Computed values

Compound	Space group	System	Functional	Volume [Å³ per atom]	observed
Cd2Be2S3Se	Amm2	at 5 GPa	PBEsol	18.4	-
MgZnInSn	P3m1	-	r2SCAN	24.1	-
AgMnInSe₃	P1, #1	-	HSE06	27.5	-
NaH	P6₃/mmc, #194	-	PBEsol	14.0	NaH (Fm-3m): volume 14.53 Å³/atom (diffraction)
MgGa₂SiN₄	I4̄2m, #121	at 9 gigapascals	r2SCAN	10.5	-
ZrMo₃C₄	I4/mmm, #139	-	GAM	10.7	-
CsGeSbI₆	P312, #149	at 4 gigapascals	MACE-MPA-0 (machine-learned potential)	40.0	-
B20-type RhGe	-	-	LDA	13.9	RhGe (Pnma): volume 15.01 Å³/atom (diffraction)
LuAgO₂	P6₃/mmc, #194	-	PBEsol	15.3	-
GaAl₂BP₄	Amm2, #38	-	PBEsol	18.0	-
Ga₃AsN₂	Cmc2₁, #36	-	HSE06	14.4	-
HfNb₃Zn₄	I4/mmm, #139	-	MACE-MPA-0 (machine-learned potential)	16.5	-
B1 InN	-	uniaxial [110] strain of -1.5%	SevenNet-l3i5 (machine-learned potential)	13.0	unstrained InN (P63mc): volume 15.39 Å³/atom (diffraction)
Ca₂CuO₃	Immm, #71	uniaxial [100] strain of -1%	PBEsol	12.1	unstrained Ca2CuO3 (Immm): volume 12.56 Å³/atom (diffraction)
CoPS	Pmn2₁, #31	uniaxial [100] strain of -1%	PET-OMat-S (machine-learned potential)	13.5	-
B₂Al₄P₅As	P3m1, #156	biaxially strained by +0.75% in the (0001) plane	PBEsol	18.0	-
Zr₂TaNbO₈F₂	P2, #3	-	r2SCAN	13.3	-
SnSi₅C₆	C222, #21	-	LDA	10.9	-
InBSb₂	P4̄m2, #115	uniaxial [001] strain of -1.6%	TM	25.0	-
TbY2AuZn2	P-3m1	-	HSE06	23.2	-
MnAlSn	Pnma, #62	biaxially strained by +0.8% in the (001) plane	PET-OMat-S (machine-learned potential)	15.9	-
10H-ZnS	-	biaxially strained by -1.5% in the (112̄0) plane	Stillinger-Weber (force field)	19.5	unstrained ZnS (10-layer polytype, P63mc): volume 19.76 Å³/atom (diffraction)
Sr₃CaHg₂Ge₂	P4̄m2, #115	-	MACE-MPA-0 (machine-learned potential)	29.3	-
Pd₃B	P6₃22, #182	-	PET-OMAD-S (machine-learned potential)	13.0	Pd3B (Pnma): volume 12.49 Å³/atom (diffraction)
GeSi₅N₈	F4̄3m, #216	-	r2SCAN	8.5	-
WPt	P4/nmm	-	PBEsol	15.3	-
chalcopyrite ZnGeAs₂	-	biaxially strained by +3.6% in the (110) plane	HSE06	24.0	unstrained ZnGeAs2 (I-42d): volume 22.40 Å³/atom (diffraction)
NbPt2	Immm	+1.6% biaxial strain in the (001) plane	PBEsol	15.9	unstrained NbPt2 (Immm): volume 15.60 Å³/atom (diffraction)
Y₂NiAg	Amm2, #38	-	PET-OMat-S (machine-learned potential)	22.6	-
TiNbN	P4/nmm, #129	-	PBEsol	12.5	-
LaCuGa₆	P4/mmm, #123	-	PET-OMAD-S (machine-learned potential)	18.2	-
CaScLi₂Ga₂	P3̄m1, #164	biaxially strained by +3% in the (0001) plane	PBEsol	21.0	-